Computed values

Ra$_4$Ge$_2$O (#11) was studied in r2SCAN meta-GGA, where its shear modulus equals 7 GPa and its Young's modulus equals 18 GPa. SrPdAl (Pbcm) was studied in r2SCAN meta-GGA, where its shear modulus equals 25 GPa and its Young's modulus equals 64 GPa. Ca11Pb(O2)6F12 (P1) was studied in r2SCAN meta-GGA, where its shear modulus equals 41 GPa and its Young's modulus equals 107 GPa. Within r2SCAN meta-GGA, RuPt$_8$ (#139) is found to have a shear modulus of 81 GPa and a Young's modulus of 221 GPa. BaCu$_3$Se$_3$ (#12) was studied in r2SCAN+rVV10, where its shear modulus equals 19 GPa and its Young's modulus equals 51 GPa. alpha-MoTe$_2$ was studied in r2SCAN+D4, where its shear modulus equals 28 GPa and its Young's modulus equals 67 GPa. LiU$_3$O$_8$ (#38) was studied in r2SCAN meta-GGA, where its shear modulus equals 58 GPa and its Young's modulus equals 156 GPa. SrPt2As2 (P21/c) was studied in r2SCAN meta-GGA, where its shear modulus equals 32 GPa and its Young's modulus equals 87 GPa. Within r2SCAN meta-GGA, Ca$_5$Al$_2$Si$_3$O$_{14}$ (#1) is found to have a shear modulus of 37 GPa and a Young's modulus of 94 GPa. LaB$_6$ (#221) was studied in r2SCAN+rVV10, where its shear modulus equals 141 GPa and its Young's modulus equals 337 GPa. As measured, it has a Young's modulus of 402 GPa. Na$_3$Mg$_2$In$_3$ (#189) was studied in r2SCAN+rVV10, where its shear modulus equals 17 GPa and its Young's modulus equals 42 GPa. Within r2SCAN+rVV10, Ni$_2$SiTe$_2$ (#194) is found to have a shear modulus of 11 GPa and a Young's modulus of 29 GPa. TlScTe$_2$ (#166) was studied in r2SCAN meta-GGA, where its shear modulus equals 22 GPa and its Young's modulus equals 56 GPa. Within r2SCAN meta-GGA, Ba$_4$TiN$_4$ (#2) is found to have a shear modulus of 18 GPa and a Young's modulus of 48 GPa. La$_3$Cu$_3$Zn (#63) was studied in r2SCAN meta-GGA, where its shear modulus equals 12 GPa and its Young's modulus equals 33 GPa. Tl$_3$AsSe$_3$ (#160) was studied in r2SCAN meta-GGA, where its shear modulus equals 5 GPa and its Young's modulus equals 14 GPa. Within r2SCAN meta-GGA, tetragonal Zr$_2$Cu is found to have a shear modulus of 48 GPa and a Young's modulus of 127 GPa. NbGa3 (I4/mmm) was studied in r2SCAN meta-GGA, where its shear modulus equals 98 GPa and its Young's modulus equals 238 GPa. Within r2SCAN meta-GGA, LiNb$_8$O$_{10}$ (#141) is found to have a shear modulus of 68 GPa and a Young's modulus of 181 GPa. Zr$_2$AuZn$_{16}$ (#160) was studied in r2SCAN meta-GGA, where its shear modulus equals 66 GPa and its Young's modulus equals 166 GPa. 1:2 ordered perovskite Ba$_3$MgTa$_2$O$_9$ was studied in r2SCAN meta-GGA, where its shear modulus equals 91 GPa and its Young's modulus equals 225 GPa. corundum-type Mg$_4$Nb$_2$O$_9$ was studied in r2SCAN+rVV10, where its shear modulus equals 82 GPa and its Young's modulus equals 210 GPa. Within r2SCAN+U, Mn2Sn3O8 (P63mc) is found to have a shear modulus of 49 GPa and a Young's modulus of 130 GPa. Tl$_4$SrCl$_6$ (#167) was studied in r2SCAN+rVV10, where its shear modulus equals 8 GPa and its Young's modulus equals 22 GPa. Within r2SCAN+rVV10, Ag$_3$Sn$_2$ (#62) is found to have a shear modulus of 21 GPa and a Young's modulus of 58 GPa. Within r2SCAN+rVV10, ordered Bi$_2$Te$_{2.5}$S$_{0.5}$ (#8) is found to have a shear modulus of 18 GPa and a Young's modulus of 45 GPa. GeTe (#63) was studied in r2SCAN+D4, where its shear modulus equals 15 GPa and its Young's modulus equals 38 GPa. In the lab, GeTe (R3m) shows a shear modulus of 20 GPa (resonant ultrasound spectroscopy at room temperature) and a Young's modulus of 50.9 GPa (resonant ultrasound spectroscopy at room temperature). Within r2SCAN meta-GGA, PuHgBi2 (P4/nmm) is found to have a shear modulus of 17 GPa and a Young's modulus of 45 GPa. olivine-type MgAl$_2$S$_4$ was studied in r2SCAN meta-GGA, where its shear modulus equals 39 GPa and its Young's modulus equals 98 GPa. Within r2SCAN meta-GGA, CaAcIn (#194) is found to have a shear modulus of 21 GPa and a Young's modulus of 53 GPa. LiNbO3-type FeScO$_3$ (#161) was studied in r2SCAN meta-GGA, where its shear modulus equals 82 GPa and its Young's modulus equals 214 GPa. Nb$_3$Ir (#223) was studied in r2SCAN meta-GGA, where its shear modulus equals 111 GPa and its Young's modulus equals 287 GPa.